lutetium iridium boride Lu₂Ir₅B₄ (Fmmm, No. 69) by HSE06 hybrid DFT => average DOS within approximately ±0.4 eV of the Fermi level 0.207 states/eV per atom
In₆P₃AsSb₂ (P3m1, No. 156), +1% uniaxial strain along [0001] by r2SCAN meta-GGA => strain energy per atom 0.854 meV atom⁻¹, σ (uniaxial, tension positive) 0.944 GPa
vanadium molybdenum iron arsenide VMoFe₂As₄ (Pm, No. 6) by DFT (PBEsol) => mean atomic volume 14.5 Å³ per atom
intermetallic Mg₄PdCu₂ (R3̄m, No. 166) by PET-OMat-S (machine-learned potential) => formation energy -0.25 eV atom⁻¹
indium cadmium antimonide InCdSb (R3m, No. 160) by DFT (PBEsol) => calculated electronic band gap 0.00 eV
intermetallic Ni₂Au₃CuSn₆ (P3̄1c, No. 163), at 4 GPa by BEEF-vdW => calculated electronic band gap 0.00 eV
intermetallic Au₆CdPb (Pmm2, No. 25) by MS-PBEl => calculated electronic band gap 0.00 eV
rubidium copper calcium sulfide RbCuCaS₂ (Cmme, No. 67) by DFT (PBEsol) (remark: without LO-TO splitting) => highest-frequency Γ mode without LO–TO splitting 413 1/cm
In2AlBN4 (P-6m2) by HSE06 hybrid DFT (remark: doubtful) => calculated direct band gap 1.050 eV
ordered Hf₀.₂Ti₀.₈N (I4/mmm, No. 139), +2.25% uniaxial strain along [110] by DFT (PBEsol) => mean atomic volume 9.9 Å³ per atom
double perovskite Sr2AlTaO6 (Fm-3m), +2% uniaxial strain along [110] by TPSSh => strong-absorption onset (α = 10 μm⁻¹) 5.285 eV, reflectance R at λ = 589 nm 11.91 %, refractive index n (λ = 589 nm) 2.054, extinction coefficient k at 589 nm 0.000, refractive index n (λ = 193 nm) 1.786, extinction coefficient k at 193 nm 1.298
intermetallic TiW₂Al₆ (C222, No. 21), at 6 GPa by r2SCAN meta-GGA => maximum first-shell Ti–neighbour separation r_max 2.799 Å, ΔV/V -3.751 %
C₁₀H₁₀Cl₂HgN₆O₂ (P1̄, No. 2), at 6 GPa by r2SCAN+rVV10 => mean atomic volume 8.9 Å³ per atom [measured: C10H10Cl2HgN6O2 (P-1) at ambient pressure: volume = 11.54 Å³/atom (298 K, diffraction)]
intermetallic TaRu (P4/mmm, No. 123) by r2SCAN meta-GGA (remark: doubtful: two programs disagree under PBEsol) => extinction coefficient k at 193 nm 3.330
Cs₂KHTe₂O₈ (C2/m, No. 12) by r2SCAN meta-GGA => calculated electronic band gap 3.49 eV
indium gallium aluminum nitride InGa₃Al₂N₆ (C222, No. 21), -2% biaxial strain in the (001) plane by PET-OMAD-S (machine-learned potential) => mean atomic volume 11.5 Å³ per atom
Pb4CdS5 (I4) by PET-OMAD-S (machine-learned potential) => formation energy -0.54 eV atom⁻¹
alpha-AgGaO₂ by RPA@r2SCAN => formation energy -1.43 eV atom⁻¹
XeF₂ (I4/mmm, No. 139), +1.5% uniaxial strain along [001], other dimensions held by mBEEF => calculated electronic band gap 3.74 eV
bcc Cu by r2SCAN meta-GGA => average DOS within approximately ±0.2 eV of the Fermi level 0.296 states/eV per atom, mean magnitude of the group velocity on the Fermi surface 11.28 10⁵ m/s, C11 157.1 GPa, C12 164.4 GPa, C44 113.2 GPa
titanium tantalum chromium nitride TiTa₂CrN₄ (R3m, No. 160) by r2SCAN meta-GGA (remark: doubtful: it includes the strain energy of another functional's geometry) => formation energy -1.16 eV atom⁻¹
cobalt germanide Co₇Ge (Pmm2, No. 25) by MACE-MPA-0 (machine-learned potential) (remark: without LO-TO splitting) => highest-frequency Γ mode without LO–TO splitting 250 1/cm
InAlAs2 (P3m1) by DFT-LDA => formation energy -0.31 eV atom⁻¹
lanthanum scandium rhodium telluride LaScRh₂Te₂ (P4̄m2, No. 115) by PET-OMat-S (machine-learned potential) => C44 30.91 GPa, VRH Poisson's ratio 0.310, longitudinal sound speed in the polycrystalline material 4.370 km/s, transverse wave speed cT in a polycrystalline solid 2.295 km/s, Debye temperature from elastic constants 267.2 K
B₆PBi₃Sb₂ (P3m1, No. 156), +2.4% uniaxial strain along [1-100], other dimensions held by HSEsol => calculated direct band gap 0.216 eV
nickel gallium phosphide Ni₅GaP (P4/mmm, No. 123) by AM05 => average DOS within approximately ±0.2 eV of the Fermi level 0.191 states/eV per atom
Rb₂Sb₂TeSe₃ (P1, No. 1) by DFT (PBEsol) => formation energy -0.60 eV atom⁻¹
K2Li3Br5 (C2/m) by DFT (PBEsol) => calculated electronic band gap 4.42 eV
lithium selenide LiSe (Cmce, No. 64) by HSE06 hybrid DFT => electron effective mass 0.55 m0
SnSbSe (Pnna) by B1WC => calculated direct band gap 1.787 eV
intermetallic FeRh₂Al (P4/mmm, No. 123), spins up-up-down by DFT (PBEsol) => magnetic moment 0.37 μB/atom
intermetallic CoPt₇ (Fm3̄m, No. 225), +2% biaxial strain in the (001) plane, other dimensions held by DFT-LDA (remark: doubtful) => average DOS within approximately ±0.2 eV of the Fermi level 1.525 states/eV per atom